DFT-PBEsol run on layered perovskite Li₂La₂Ti₃O₁₀, (110) in-plane biaxial strain of +2% finished: εzz (z normal to the (110) plane) = -1.232 %
DFT-PBEsol run on bcc In finished: average volume per atom = 26 A^3/atom; vs expt.: In (I4/mmm): volume 26.02 Å³/atom (diffraction)
GW (G0W0@PBE) run on MgZnO2 in P4/mmm, -2.4% uniaxial strain along [110] finished: calculated smallest valence-to-conduction band gap at the same k-point = 4.086 eV; vs expt.: MgZnO2 (alloy, P63mc): band gap 4.5 eV (film)
DFT-PBEsol run on HfSn₂N₄ in #11, at 5 GPa finished: ρ_calc = 7.448 g/cm^3, mean nearest-neighbour distance = 2.029 Å, ⟨dNN⟩ (Hf site, 4-fold coordination) = 2.050 Å